Computed values

| Compound | Space group | Case | Theory | Remark | Result | experiment |
|---|---|---|---|---|---|---|
| hexagonal AlPdTi | P6_3/mmc, no. 194 | +2% biaxial strain in (0001), no Poisson relaxation | DFT (r2SCAN) | - | ⟨dNN⟩ 2.634 Å; shortest Pd–neighbor distance in the first coordination shell 2.623 Å; longest Pd bond length in the first coordination shell 2.940 Å | - |
| orthorhombic SiSe2 | Ibam, no. 72 | at 6 GPa | DFT (LDA) | without LO-TO splitting | ω_max(Γ) 512 cm^-1 | SiSe2 (bulk chain structure of edge-sharing tetrahedra, Ibam) at ambient pressure: highest zone-centre phonon = 515 cm⁻¹ (Raman) |
| triclinic GaAlZn2Ag2Te6 | P1, no. 1 | at 1.5 GPa | DFT (r2SCAN) | - | V/N 29.2 Å^3/atom | - |
| Ta2Ti3Mn | R-3m | - | r2SCAN+rVV10 | - | V/N 15.8 Å^3/atom | - |
| monoclinic MgCa2S3 | Cc, no. 9 | in the unit cell of Ca2MgSe3 | HSEsol | - | computed energy band gap 3.84 eV | - |
| tetragonal CuAg3Cl4 | I-42m, no. 121 | ε_biax = +1.2% in the (100) plane | DFT (r2SCAN) | - | V/N 24.7 Å^3/atom | - |
| rhombohedral Ga4InPAs4 | R3m, no. 160 | - | HSEsol | - | computed minimum direct band gap 0.936 eV; direction-averaged hole mass mh (harmonic mean) 0.179 m0 | - |
| orthorhombic Zr2ScN2 | Immm, no. 71 | - | optB86b-vdW | - | electronic DOS in a window of about ±0.2 eV centered on the Fermi energy 0.556 states/eV per atom | - |
| tetragonal AuRu2Hf3 | P4/mmm, no. 123 | - | SG4 | - | electronic DOS in a window of about ±0.2 eV centered on the Fermi energy 0.498 states/eV per atom | - |
| monoclinic Ti4AsSbBi2 | P2/m, no. 10 | - | DFT-PBEsol | - | electronic DOS in a window of about ±0.2 eV centered on the Fermi energy 0.668 states/eV per atom; polycrystalline shear modulus in the Voigt-Reuss-Hill approximation 43.81 GPa; E_VRH 113.9 GPa; Poisson's ratio (Voigt–Reuss–Hill average) 0.299; aggregate compressional wave velocity VP 4.362 km/s; aggregate shear-wave velocity VS 2.334 km/s | - |
| Mg2Zn3O5 | I-4m2 | - | DFT-PBEsol | - | relative permittivity εr (electronic contribution, averaged over directions) 4.114; directionally averaged lattice thermal conductivity κL at room temperature 27.33 W m⁻¹ K⁻¹; phonon thermal conductivity perpendicular to the c-axis at room temperature 31.73 W m⁻¹ K⁻¹; isotropic average of the lattice thermal conductivity tensor at room temperature in the absence of isotopic disorder 29.27 W m⁻¹ K⁻¹; directionally averaged long-wavelength refractive index 2.028 | - |
| tetragonal GeSi5 | I-4m2, no. 119 | at 3 GPa | DFT-PBEsol | - | V/N 19.8 Å^3/atom | - |
| trigonal In4NPAs2 | P3m1, no. 156 | ε_biax = -1.5% in the (10-10) plane | GFN1-xTB (tight binding) | - | V/N 24.2 Å^3/atom | - |
| tetragonal NbInO4 | I4_1md, no. 109 | - | DFT-PBEsol | - | computed minimum direct band gap 2.203 eV | - |
| La2AsSe | P4/mmm | - | DFT (LDA) | without LO-TO splitting | ω_max(Γ) 183 cm^-1 | - |
| trigonal Mo2Ti2Se5Te3 | P3m1, no. 156 | +3% biaxial strain in (0001), no Poisson relaxation | rVV10 | - | frequency of the lowest Γ-point optical mode (negative values denote imaginary frequencies) 10.15 cm^-1 | - |